Computed values

r2SCAN meta-GGA run on Ge2Se7Sn2Te, freestanding sheet (remark: doubtful) finished: CBM depth below vacuum = 5.7 eV
AM05 run on AlFeLuO4 in Cm finished: net spin moment = 0.6 μ_B/atom
DFT-LDA run on SSe3Ta2 in P3m1, neutral S-site vacancy (VS), 24-atom supercell, referenced to the pure elements (remark: doubtful: it includes the strain energy of another functional's geometry) finished: ΔE_f = 3.7 eV
PET-MAD-S 1.6+D3(BJ) (machine-learned potential) run on Ti2N2ClBr in Pmm2 (remark: without LO-TO splitting) finished: ω_max(Γ) = 645 1/cm
PET-OMat-S (machine-learned potential) run on S2WZr in Pmm2 finished: incompressibility = 161 GPa
HSE06@PBE run on BrI3Pb2 in P3m1 finished: theoretical largest energy gap near the Fermi level = 2.837 eV, theoretical E_gap (HOMO-LUMO) = 2.837 eV
vdW-DF-cx run on NiPdTe4 in C2/m finished: electronic DOS in a window of about ±0.2 eV centered on the Fermi energy = 0.509 states/eV per atom
DFT (PBE) run on HfVS4 in P2/c finished: net spin moment = 0.2 μ_B/atom
r2SCAN meta-GGA run on beta-manganese pyrovanadate finished: formation energy from the elements = -2.4 eV atom⁻¹
DFT (PBEsol) run on AlGaZn (0001) surface in R-3m, d_slab = 13.8 Å finished: electronic DOS in a window of about ±0.2 eV centered on the Fermi energy = 0.342 states/eV per atom
r2SCAN meta-GGA run on Sn2CGe in P63mc, (10-10) surface, 16.9 Å film finished: electronic DOS in a window of about ±0.2 eV centered on the Fermi energy = 0.368 states/eV per atom
vdW-DF run on rock-salt titanium mononitride (001) surface in Fm-3m, d_slab = 16.8 Å finished: WF = 2.8 eV [lab value: TiN (Fm-3m): work function = 4.5 eV]
DFT-LDA run on Si5Sn (100) surface in I-4m2, film thickness: 7.9 Å, termination: H finished: CBM depth below vacuum = 3.8 eV
revPBE run on RhCo in P-6m2, (11-20) surface, 4.0 Å film finished: electronic DOS in a window of about ±0.2 eV centered on the Fermi energy = 1.304 states/eV per atom, spin polarization near the Fermi level = -26.93 %, maximum atom-resolved spin moment = 2.106 Bohr magnetons
HSE06 hybrid DFT run on Hg2Te3Zn (010) surface in Imm2, d_slab = 13.7 Å finished: IP = 5.5 eV
r2SCAN+rVV10 run on SSb2Te2 in R3m finished: average electron effective mass = 0.11 m₀
AM05 run on AlLaSi in I41md, neutral Al antisite on the La site (AlLa), 30-atom supercell, referenced to the pure elements (remark: doubtful: it includes the strain energy of another functional's geometry) finished: ΔE_f = 4.2 eV
DFT-LDA run on indium(I) iodide in Cmcm finished: theoretical lowest direct bandgap = 0.859 eV
r2SCAN+rVV10 run on BiSbSnTe4 in C2/m, freestanding sheet, thickness 1 layer finished: cleavage energy = 0.3 J m⁻²
DFT (PBEsol) run on Pd2Si in P-62m finished: unit-cell parameter a = 6.480 Å, cell parameter along the c axis = 3.432 Å, volumetric mass density = 9.616 g/cm³, average nearest-neighbor distance = 2.459 Å, shortest interatomic distance = 2.411 Å [lab value: a = 6.496, c = 3.433 Å (diffraction), density = 9.589 g/cm³ (Fe2P type, X-ray density)]
HSE06+D3(BJ) run on HfO5W in Pmc21 finished: theoretical band gap E_g = 1.9 eV
r2SCAN meta-GGA run on Ge3Si in C2/m, Sn-for-Si substitution (SnSi), 1 of 12 replaced finished: theoretical largest energy gap near the Fermi level = 0.539 eV, theoretical E_gap (HOMO-LUMO) = 0.539 eV
DFT (PBEsol) run on P2-NaCoO2 in P63/mmc finished: unit-cell parameter a = 2.894 Å, cell parameter along the c axis = 10.35 Å
HSE06 hybrid DFT run on wurtzite lithium iodide (10-10) surface, d_slab = 11.9 Å finished: theoretical band gap E_g = 5.4 eV [lab value: LiI (P63mc): optical gap = 6.12 eV (film, exciton spectrum)]